First-principles data

1. Sc3Zn8Al (R3m, #160), substitutional Si on the Al site, sublattice concentration 1/4: r²SCAN+SOC density of states within about 0.4 eV of the Fermi level 0.550 states/eV per atom
2. ScHf3Zn8 (P3m1, #156), neutral antisite Zn on the Hf sublattice (next to 3 Hf, 1 Sc and 12 Zn), 36-site supercell: HSE06 density of states within about 0.4 eV of the Fermi level 0.588 states/eV per atom
3. Heusler MnCo2Ge: LDA density of states within about 0.4 eV of the Fermi level 0.498 states/eV per atom, spin polarisation near the Fermi level 37.56 %, largest spin moment on one atom 2.873 μB [expt.: ordered moment 3.25 μB (for Mn, XMCD)]
4. V12Al3Ge (Pmmm, #47): WC density of states within about 0.4 eV of the Fermi level 1.361 states/eV per atom
5. Ni3CuAl4 (Pmmm, #47), substitutional Au on the Cu site, sublattice concentration 1/4: HSE06 density of states within about 0.4 eV of the Fermi level 0.246 states/eV per atom
6. La2Lu2Co2Sn5 (Cm): r2SCAN density of states within about 0.4 eV of the Fermi level 0.616 states/eV per atom, energy of mixing from Lu4Co2Sn5 and La4Co2Sn5 in the C2/m structure 26.83 meV/atom
7. Y4RhAl (F-43m, #216): PBEsol density of states within about 0.4 eV of the Fermi level 0.850 states/eV per atom, shear modulus (Hill average) 32.69 GPa, Young's modulus (Hill average) 84.49 GPa, elastic constant C11 116.3 GPa, elastic constant C12 43.58 GPa, elastic constant C44 30.45 GPa
8. A15 V3Ir (Pm-3n, #223), substitutional Ni on the Ir site, sublattice concentration 1/8: r²SCAN+rVV10 density of states within about 0.4 eV of the Fermi level 0.781 states/eV per atom
9. Mg3Ag12Al (P4/mmm): v2-sregTM density of states within about 0.4 eV of the Fermi level 0.304 states/eV per atom
10. CrV2MoO6 (R3, #146): PBEsol (remark: not the ground state) density of states within about 0.4 eV of the Fermi level 0.504 states/eV per atom, spin polarisation near the Fermi level 37.62 %, largest spin moment on one atom 2.091 μB
11. BiGaSnTe (R3m, #160): HSE06+D3(BJ) density of states within about 0.4 eV of the Fermi level 0.065 states/eV per atom
12. 6R-TaSe2, substitutional Sn on the Se site (site 4 of 4), Sn doping level: 6.25%: HSE06 (remark: doubtful: the cells may differ in a second way, such as a distortion that only some of them made, so their differences needn't come from the stated change) density of states within about 0.4 eV of the Fermi level 0.404 states/eV per atom
13. Sc4CoPd2Zn (R-3m, #166), neutral Pd vacancy defect, 32-site supercell: r2SCAN density of states within about 0.4 eV of the Fermi level 0.612 states/eV per atom
14. ScZrIr2 (P4/mmm): TPSS density of states within about 0.4 eV of the Fermi level 0.611 states/eV per atom
15. Pt2Co4NiAl7 (Pm, #6): PBEsol density of states within about 0.4 eV of the Fermi level 0.478 states/eV per atom, spin polarisation near the Fermi level 4.73 %, largest spin moment on one atom 0.605 μB, energy of mixing from Pt2Ni5Al7 and Pt2Co5Al7 in the P2/m structure 4.361 meV/atom
16. ScPtGe (Pnma, #62), substitutional Zn on the Pt site, sublattice concentration 1/8: PBEsol density of states within about 0.4 eV of the Fermi level 0.449 states/eV per atom
17. Ti2Mo2S7Te (P3m1, #156), substitutional Zr on the Ti site (3-fold site), sublattice concentration 1/8: rVV10 density of states within about 0.4 eV of the Fermi level 0.366 states/eV per atom, spin polarisation near the Fermi level 13.95 %, net spin moment of the cell 2.725 μB, largest spin moment on one atom 0.484 μB
18. Heusler TiCu2Al: r2SCAN density of states within about 0.4 eV of the Fermi level 0.403 states/eV per atom
19. Li2UN2 (P-3m1, #164): SCAN+rVV10 density of states within about 0.4 eV of the Fermi level 0.769 states/eV per atom, spin polarisation near the Fermi level 92.32 %, largest spin moment on one atom 1.956 μB
20. Pd3AgCu2 (P4/mmm, #123), neutral Cu vacancy defect, 24-site supercell: r²SCAN+D3(BJ) (remark: doubtful) density of states within about 0.4 eV of the Fermi level 1.113 states/eV per atom
21. BaLaBi (I4/mmm), neutral La-on-Ba antisite, 30-atom cell: r2SCAN density of states within about 0.4 eV of the Fermi level 1.097 states/eV per atom
22. ZrSc2Ir6Co3 (C2/m, #12): LDA density of states within about 0.4 eV of the Fermi level 1.279 states/eV per atom, spin polarisation near the Fermi level -19.89 %, largest spin moment on one atom 0.595 μB
23. Mn5Si3-type Y5Si3, substitutional Al on the Si site, sublattice concentration 1/12: LDA density of states within about 0.4 eV of the Fermi level 0.712 states/eV per atom
24. Sr4RuFe3O12 (P4/mmm, #123), neutral O interstitial, 40-site supercell: r²SCAN+rVV10 density of states within about 0.4 eV of the Fermi level 0.184 states/eV per atom, spin polarisation near the Fermi level 39.67 %, net spin moment of the cell 29.93 μB, largest spin moment on one atom 3.649 μB
25. Co5Ag2Cu (P3m1, #156), substitutional Cd on the Ag site (next to 6 Ag and 6 Co), Cd doping level: 12.5%: LDA density of states within about 0.4 eV of the Fermi level 0.939 states/eV per atom, spin polarisation near the Fermi level -54.37 %, net spin moment of the cell 31.09 μB, largest spin moment on one atom 1.613 μB
26. TiPdZn2 (F-43m, #216): LDA density of states within about 0.4 eV of the Fermi level 0.496 states/eV per atom
27. Pt6CuSb (P4/mmm, #123), substitutional Rh on the Pt site (next to 4 Cu and 8 Pt), sublattice concentration 1/24: r2SCAN density of states within about 0.4 eV of the Fermi level 0.715 states/eV per atom
28. Fe4CoAl (P4/mmm, #123), neutral antisite Al on the Fe sublattice (14-fold site), 24-site supercell: r²SCAN+rVV10 density of states within about 0.4 eV of the Fermi level 0.551 states/eV per atom, spin polarisation near the Fermi level -44.01 %, net spin moment of the cell 44.8 μB, largest spin moment on one atom 2.892 μB
29. La4Ge3 (I-43d, #220), substitutional Si on the Ge site, sublattice concentration 1/12: HSE12 density of states within about 0.4 eV of the Fermi level 0.263 states/eV per atom
30. Ba3Co4Ge4 (I-43m, #217), neutral antisite Co on the Ge sublattice, 33-site supercell: PBEsol density of states within about 0.4 eV of the Fermi level 0.819 states/eV per atom, spin polarisation near the Fermi level -5.51 %, net spin moment of the cell 3.016 μB, largest spin moment on one atom 1.559 μB
31. LaAg2Al2 (Cmme): HSE06 density of states within about 0.4 eV of the Fermi level 0.482 states/eV per atom
32. MgSc3S (Pm-3m, #221): HISS density of states within about 0.4 eV of the Fermi level 0.551 states/eV per atom